Simulation summary

r2SCAN predicts that FeZn (101) in #123 has an E_vac − E_F of 4.7 eV.

r2SCAN gives NbNi3 in Pmmn a second-highest principal plasma energy divided by the highest of 0.96, a solar absorptance of a flat surface of 40 %, a visible light transmission (VLT) at 10 nm film thickness of 11.6 %, a localised surface plasmon Q factor (−ε_1/ε_2) for 555 nm light of 0.00, a reflectivity at 555 nm of 60 % and a difference in %R between polarizations (λ = 555 nm) of 8 points.

HSE06+D3 gives wurtzite gallium bismuthide in #186 a theoretical band-gap energy of 0.0 eV.

HSEsol predicts that AgCdAlTe3 in #20 has a net spin moment of 0.0 μB/atom.

r2SCAN predicts that Sr2Mn3O8 in #12 has a compression modulus of 137 GPa.

PBEsol gives Cu2TeSe2 in #12 a ΔH_f of 0.0 eV/atom.

r²SCAN, with independent particles gives Pt2HfIn in Fm-3m an imaginary refractive index k of the film at 365 nm of 1.87 and an index of refraction of the film at 365 nm of 3.07.

PBEsol gives the (102) surface of SrCoGa4 in Pmma (no spin) an E_vac − E_F of 3.6 eV.

r2SCAN predicts that V8N (100) in #136 has an E_vac − E_F of 4.8 eV.

Boltzmann equation in r²SCAN, with Ti's mass set to 92.9 gives lithium niobate-type magnesium metatitanate (temperature: 300, mass of: Ti, mass: 92.9) a coherence fraction κ_C/(κ_P + κ_C) at room temperature from r2SCAN BTE calculations with one element's mass modified of 3.00 %, a four-phonon contribution to the total scattering rate of heat-carrying phonons at room temperature with one element's mass modified (BTE, r2SCAN) of 4.0 %, a mean free path Λ_50 at which the normalized cumulative κ_lat reaches 0.5 (r²SCAN BTE, one element's mass modified, T = 300 K) of 54.9 nm, a κ_L along a at room temperature (BTE, r2SCAN, one element's mass modified) of 11.15 W/(m·K), a b-axis lattice thermal conductivity at room temperature (BTE, r2SCAN) with the atomic mass of one element changed of 11.15 W/(m·K) and a lattice thermal conductivity along the c axis at room temperature (BTE, r2SCAN, one element's mass modified) of 11.58 W/(m·K).

HSE06 predicts that InSbS in #12 has a theoretical minimum direct band gap of 1.89 eV.

r2SCAN predicts that Ta2Nb2C3 in #12 has a ΔH_f of -0.7 eV/atom.

r2SCAN predicts that Ruddlesden-Popper Sr2MoO4 (101) has an E_vac − E_F of 2.6 eV.

r2SCAN predicts that Sc3MgCu4 in #123 has a mass per unit volume of 5.17 g cm⁻³, a formation energy ΔE_cp relative to the most competing phases of 23 meV per atom, an atomization energy per atom of 3.88 eV/atom and a N(E_F) of 0.63 per eV per atom.

r2SCAN predicts that Cu2MgSiS4 in #31 has a cell volume per atom of 19 A^3/atom. As measured, Cu2MgSiS4 (Pmn21) has a volume of 18.83 Å³/atom (293 K, diffraction).

r2SCAN predicts that Tm6Pd2Al in Immm has a compression modulus of 68 GPa.

r2SCAN predicts that Y3MnCo8 in #160 has a ΔH_f of -0.1 eV/atom.

r²SCAN+D4 predicts that bismuth diselenide in #12 has a phonon thermal conductivity κ_ph in the direction where it is highest, from the Boltzmann equation with r2SCAN at room temperature of 2.06 W/(m·K).

HSE06 gives NaPdF3 in #2 a net spin moment of 0.0 μB/atom.

Meep, on r²SCAN+rVV10 gives HgGaSbTe in #160 an ER of the wire-grid polarizer (WGP) at 365 nm of 39.8 dB and a wire-grid polarizer transmittance at 365 nm of 62 %.

r2SCAN predicts that WRu3 (10-10) in #194 has an E_vac − E_F of 4.8 eV.

r2SCAN gives alpha-zinc pyrovanadate in #15 a net spin moment of 0.0 μB/atom.

r²SCAN+U+rVV10 gives MgO in Fm-3m a modulus of rigidity of 138 GPa and an E of 326 GPa. In experiments on MgO (Fm-3m), the shear modulus is 130.3 GPa (cubic) and the Young's modulus is 310 GPa (at room temperature, on a single crystal).

r2SCAN predicts that Cu6ZnGe in P-6m2 has a net spin moment of 0.0 μB/atom.

r²SCAN+rVV10, for the best-conducting or the mean polarisation gives Pb3Sb8 in #166 (remark: above a zero of ε1 at 0.10 eV that is too damped to count) a ħω_p of the lowest plasmon (most conductive polarisation or polarisation average) of 14.52 eV.

PBEsol gives ScCuIn2 in #63 a ΔH_f of -0.3 eV/atom.

r²SCAN+rVV10 gives NaSn2As2 in R-3m a net spin moment of 0.0 μB/atom.

Boltzmann equation in r²SCAN+U predicts that SrZnV(PO4)2 in #2 has a proportion of κ_lat due to intermode phonon tunnelling at room temperature (Boltzmann transport, r²SCAN+U) of 10.00 % and a mean relative phonon linewidth at room temperature (BTE, r2SCAN+U) of 2.10 %.

r2SCAN predicts that Sm9Ga4 in #87 has a modulus of rigidity of 26 GPa and an E of 66 GPa.

r²SCANh gives double perovskite strontium aluminum tantalate a theoretical minimum direct band gap of 5.07 eV, a theoretical SOC-corrected band gap of 4.96 eV, a mass per unit volume of 6.78 g cm⁻³ and a formation energy ΔE_cp relative to the most competing phases of -56 meV per atom.

Boltzmann equation in r²SCAN predicts that AgIn2AsTe2 in #119 (remark: without scattering by electrons) has an anisotropy factor κ_lat(max)/κ_lat(min) at room temperature from the BTE with the r2SCAN meta-GGA of 1.68, a minimum over directions of the lattice thermal conductivity κ_l at room temperature from r2SCAN Boltzmann transport of 1.72 W/(m·K) and an average lattice thermal conductivity at room temperature (r2SCAN) of 2.5 W/(m·K).

Boltzmann equation in the hybrid HSE06 predicts that Y5CuS4 in #12 has a relative coherence contribution to the lattice thermal conductivity at room temperature (BTE, HSE06) of 1.19 % and a mean frequency-normalised phonon linewidth at room temperature from HSE06 Boltzmann transport of 0.81 %.